Simulation summary

SnHf<sub>2</sub>S<sub>2</sub>Se<sub>4</sub> in P3m1 by r2SCAN+D3(BJ) -> volumetric mass density 6.438 g/cc, average nearest-neighbor distance 2.625 Å, unit cell dimension a 3.728 Å, c-axis lattice parameter 18.34 Å, average of the 6 shortest interatomic distances from the Sn site 2.637 Å
ordered Mg<sub>1.5</sub>Zn<sub>0.5</sub>Cu in Cmmm by r²SCAN -> volumetric mass density 4.643 g/cc, average nearest-neighbor distance 2.713 Å, unit cell dimension a 4.486 Å, cell parameter along the b axis 13.46 Å, c-axis lattice parameter 3.144 Å, average of the 14 shortest interatomic distances from the Cu site 2.917 Å
Zr<sub>3</sub>Mo intermetallic in P4/nmm by r²SCAN -> volumetric mass density 7.298 g/cc, average nearest-neighbor distance 2.931 Å, unit cell dimension a 3.379 Å, c-axis lattice parameter 14.73 Å, mean first-shell distance at the Zr site 3.197 Å
zinc aluminum selenide Zn<sub>2</sub>Al<sub>2</sub>Se<sub>5</sub> in P-3m1 by HSE06+D3 -> volumetric mass density 4.780 g/cc, average nearest-neighbor distance 2.434 Å, unit cell dimension a 3.821 Å, c-axis lattice parameter 15.93 Å, average of the 6 shortest interatomic distances from the Zn site 2.633 Å
gallium bismuth indium sulfide GaBiIn<sub>2</sub>S<sub>6</sub> in Cm by r2SCAN+D3(BJ) -> volumetric mass density 4.868 g/cc, average nearest-neighbor distance 2.470 Å, unit cell dimension a 19.05 Å, cell parameter along the b axis 3.909 Å, c-axis lattice parameter 6.420 Å, lattice angle β of the conventional cell 91.16 degrees
Mg<sub>2</sub>K<sub>2</sub>SbP in P4mm, 1/1 superlattice by r²SCAN -> volumetric mass density 2.727 g/cc, average nearest-neighbor distance 2.994 Å, unit cell dimension a 4.626 Å, c-axis lattice parameter 7.955 Å, average nearest-neighbor distance around P (CN = 4) 2.682 Å, average nearest-neighbor distance around Sb (CN = 4) 2.867 Å
strontium magnesium germanide SrMg<sub>3</sub>Ge<sub>2</sub> in Pn-3m by r²SCAN -> volumetric mass density 3.232 g/cc, average nearest-neighbor distance 2.944 Å, unit cell dimension a 6.798 Å, average nearest-neighbor distance around Mg (CN = 4) 2.944 Å, average nearest-neighbor distance around Sr (CN = 4) 2.944 Å
gallium aluminum arsenide Ga<sub>2</sub>AlAs<sub>3</sub> in I-4m2 by r²SCAN -> volumetric mass density 4.750 g/cc, average nearest-neighbor distance 2.454 Å, unit cell dimension a 4.012 Å, c-axis lattice parameter 16.99 Å, average of the 4 shortest interatomic distances from the As site 2.456 Å
chalcopyrite MgSiAs<sub>2</sub> by r²SCAN -> volumetric mass density 3.593 g/cc, average nearest-neighbor distance 2.424 Å, unit cell dimension a 5.911 Å, c-axis lattice parameter 10.70 Å, average nearest-neighbor distance around As (CN = 2) 2.360 Å; vs lab value: a = 5.908, c = 10.6 Å
BaCuAg intermetallic in Amm2 by r²SCAN -> volumetric mass density 6.261 g/cc, average nearest-neighbor distance 2.926 Å, average nearest-neighbor distance around Ag (CN = 3) 2.654 Å, average nearest-neighbor distance around Cu (CN = 3) 2.654 Å
HfTiTa<sub>8</sub>Mo<sub>2</sub> intermetallic in P-1 by PBEsol -> volumetric mass density 14.85 g/cc, average nearest-neighbor distance 2.764 Å, unit cell dimension a 5.380 Å, cell parameter along the b axis 6.453 Å, c-axis lattice parameter 7.166 Å, average nearest-neighbor distance around Ti (CN = 8) 2.849 Å
TiHfOS in P-3m1 by r²SCAN -> volumetric mass density 8.588 g/cc, average nearest-neighbor distance 2.308 Å, unit cell dimension a 3.200 Å, c-axis lattice parameter 11.97 Å, average of the 6 shortest interatomic distances from the O site 2.240 Å
CrFePt2Pd2Cu2 in C222 by r²SCAN (remark: not the ground state) -> volumetric mass density 12.63 g/cc, average nearest-neighbor distance 2.648 Å, unit cell dimension a 5.593 Å, cell parameter along the b axis 7.075 Å, c-axis lattice parameter 5.566 Å, average nearest-neighbor distance around Fe (CN = 12) 2.695 Å
Ag<sub>2</sub>MgGeSSe<sub>3</sub> in Cm by HSE06 -> volumetric mass density 4.799 g/cc, average nearest-neighbor distance 2.398 Å, unit cell dimension a 8.096 Å, cell parameter along the b axis 8.197 Å, c-axis lattice parameter 7.275 Å, lattice angle β of the conventional cell 123.5 degrees
SnPbSeS in C2/m by r²SCAN -> volumetric mass density 6.725 g/cc, average nearest-neighbor distance 2.964 Å, unit cell dimension a 14.09 Å, cell parameter along the b axis 4.240 Å, c-axis lattice parameter 7.335 Å, lattice angle β of the conventional cell 99.92 degrees
GaB<sub>3</sub>N<sub>4</sub> in Cm by r²SCAN -> volumetric mass density 4.532 g/cc, average nearest-neighbor distance 1.601 Å, unit cell dimension a 10.07 Å, cell parameter along the b axis 2.691 Å, c-axis lattice parameter 4.785 Å, lattice angle β of the conventional cell 116.6 degrees
lanthanum copper telluride LaCuTe<sub>2</sub> in P-42<sub>1</sub>m by r²SCAN -> volumetric mass density 5.851 g/cc, average nearest-neighbor distance 2.857 Å, unit cell dimension a 7.138 Å, c-axis lattice parameter 5.099 Å, average of the 10 shortest interatomic distances from the La site 3.463 Å
cesium lanthanum silver bromide Cs<sub>2</sub>LaAgBr<sub>6</sub> in Fm-3m by HSE06 -> volumetric mass density 4.235 g/cc, average nearest-neighbor distance 3.125 Å, unit cell dimension a 11.59 Å, average of the 6 shortest interatomic distances from the La site 2.916 Å
Zn<sub>6</sub>Se<sub>2</sub>Te<sub>3</sub>S in C2 by PBEsol -> volumetric mass density 6.538 g/cc, average nearest-neighbor distance 2.587 Å, unit cell dimension a 6.658 Å, cell parameter along the b axis 11.82 Å, c-axis lattice parameter 6.645 Å, lattice angle β of the conventional cell 110.4 degrees
In4Al3P6Bi in Cm by r²SCAN -> volumetric mass density 4.480 g/cc, average nearest-neighbor distance 2.449 Å, unit cell dimension a 13.60 Å, cell parameter along the b axis 4.131 Å, c-axis lattice parameter 12.40 Å, lattice angle β of the conventional cell 95.97 degrees
Ga<sub>4</sub>NP<sub>2</sub>Bi in R3m by r²SCAN -> volumetric mass density 5.728 g/cc, average nearest-neighbor distance 2.257 Å, unit cell dimension a 3.824 Å, c-axis lattice parameter 38.72 Å, average of the 4 shortest interatomic distances from the Bi site 2.672 Å
scheelite-type SrMoO4 in I41/a by r²SCAN -> volumetric mass density 4.670 g/cc, average nearest-neighbor distance 1.912 Å, unit cell dimension a 5.420 Å, c-axis lattice parameter 11.98 Å, average nearest-neighbor distance around Sr (CN = 8) 2.600 Å; vs lab value: density = 4.662 g/cm³ (298 K), a = 5.4 Å (powder XRD)
zirconium indium nitride Zr<sub>2</sub>InN in R3m by r²SCAN -> volumetric mass density 7.387 g/cc, average nearest-neighbor distance 2.483 Å, unit cell dimension a 3.283 Å, c-axis lattice parameter 22.49 Å, average of the 3 shortest interatomic distances from the Zr site 2.274 Å; vs lab value: Zr2InN (hexagonal, P63/mmc): density = 7.53 g/cm³ (X-ray density)
tin phosphide SnP<sub>3</sub> in Pmm2 by PBEsol -> volumetric mass density 4.704 g/cc, average nearest-neighbor distance 2.460 Å, unit cell dimension a 3.745 Å, cell parameter along the b axis 5.192 Å, c-axis lattice parameter 3.842 Å, mean first-shell distance at the P site 2.620 Å; vs lab value: SnP3 (R-3m): density = 4.1 g/cm³ (273 K)
ZrFeRhGa intermetallic in F-43m, (001) biaxial strain, ε = +1.5% by r²SCAN -> volumetric mass density 8.956 g/cc, average nearest-neighbor distance 2.680 Å, shortest Zr nearest-neighbour distance 2.680 Å, distance from Zr to its farthest first-shell neighbor 2.680 Å, strain perpendicular to the (001) plane -1.152 %
CuIn<sub>2</sub>SnBi intermetallic in P3m1 by r²SCAN -> volumetric mass density 8.029 g/cc, average nearest-neighbor distance 2.773 Å, unit cell dimension a 4.360 Å, c-axis lattice parameter 7.800 Å, average of the 7 shortest interatomic distances from the Cu site 2.753 Å
barium tin nitride BaSnN<sub>2</sub> in I-42d by HSE06 -> volumetric mass density 6.403 g/cc, average nearest-neighbor distance 2.239 Å, unit cell dimension a 6.087 Å, c-axis lattice parameter 7.953 Å, average of the 4 shortest interatomic distances from the Ba site 2.739 Å
NbTiCSi in Pmm2 by r²SCAN -> volumetric mass density 5.362 g/cc, average nearest-neighbor distance 2.274 Å, unit cell dimension a 3.044 Å, cell parameter along the b axis 5.752 Å, c-axis lattice parameter 6.399 Å, mean first-shell distance at the Nb site 2.241 Å
Fr<sub>6</sub>Se<sub>2</sub>IBr in P-6m2 by r²SCAN -> volumetric mass density 4.761 g/cc, average nearest-neighbor distance 3.619 Å, unit cell dimension a 8.698 Å, c-axis lattice parameter 9.066 Å, average of the 6 shortest interatomic distances from the Se site 3.436 Å
Tl<sub>3</sub>SbS<sub>3</sub> in Cm by r²SCAN -> volumetric mass density 5.983 g/cc, average nearest-neighbor distance 2.583 Å, unit cell dimension a 14.84 Å, cell parameter along the b axis 4.288 Å, c-axis lattice parameter 7.489 Å, lattice angle β of the conventional cell 104.5 degrees
palladium germanide PdGe in P4/nmm by r²SCAN -> volumetric mass density 9.450 g/cc, average nearest-neighbor distance 2.535 Å, unit cell dimension a 3.510 Å, c-axis lattice parameter 5.108 Å, average of the 10 shortest interatomic distances from the Pd site 2.758 Å
HfZrTi2Nb2N6 in Amm2 by r²SCAN -> volumetric mass density 8.130 g/cc, average nearest-neighbor distance 2.136 Å, unit cell dimension a 4.416 Å, cell parameter along the b axis 4.416 Å, c-axis lattice parameter 13.31 Å, average nearest-neighbor distance around Zr (CN = 6) 2.210 Å